Calculated properties

Q: What does r2SCAN give for Y2GaAs in Cmcm?
A: The E_form is -1.27 eV/atom.

Q: What does PBEsol give for Ra2AgO4 in I4/mmm?
A: The E_form is -1.56 eV/atom.

Task: estimate the optB86b-vdW result for LaRuSi in P4/nmm.
Answer: E_form -0.77 eV/atom

Q: What does PBE give for monoclinic HB₃O₅ in P2₁, monoclinic?
A: The E_form is -2.05 eV/atom.

Task: estimate the r2SCAN result for hexagonal La₃EuIr₂Si₆ in P6/mmm, hexagonal.
Answer: E_form -0.95 eV/atom

Experiment gives Na3VO4 (phase not stated) a formation enthalpy of -420 kcal/mol (298 K).
Task: estimate the r2SCAN result for hexagonal Na₃VO₄ in P6₃mc, hexagonal.
Answer: E_form -2.33 eV/atom

Q: What does PBE give for GdNiAu in Imm2?
A: The E_form is -0.56 eV/atom.

When AlAs (F-43m) is measured, the formation enthalpy is -27.8 kcal/mol (298 K).
Task: estimate the PBE result for zinc-blende AlAs in F-43m.
Answer: E_form -0.49 eV/atom

Experiment gives MoO2 (P21/c) a formation enthalpy of -588.9 kJ/mol (298 K).
Q: What does r²SCAN+U give for MoO2 in Pnma?
A: The E_form is -1.95 eV/atom.

In experiments on ZrFe2 (Fd-3m), the formation enthalpy is -75 kJ/mol (give or take 0.021, at 298 K, from a review of thermodynamic studies).
Task: estimate the PBE result for C15 ZrFe2 in Fd-3m.
Answer: E_form -0.30 eV/atom

Q: What does r²SCAN+rVV10 give for CrSeI in Pmmn?
A: The E_form is -0.74 eV/atom.

Task: estimate the r²SCAN+U result for triclinic CeU₂O₆ in P-1, triclinic.
Answer: E_form -3.74 eV/atom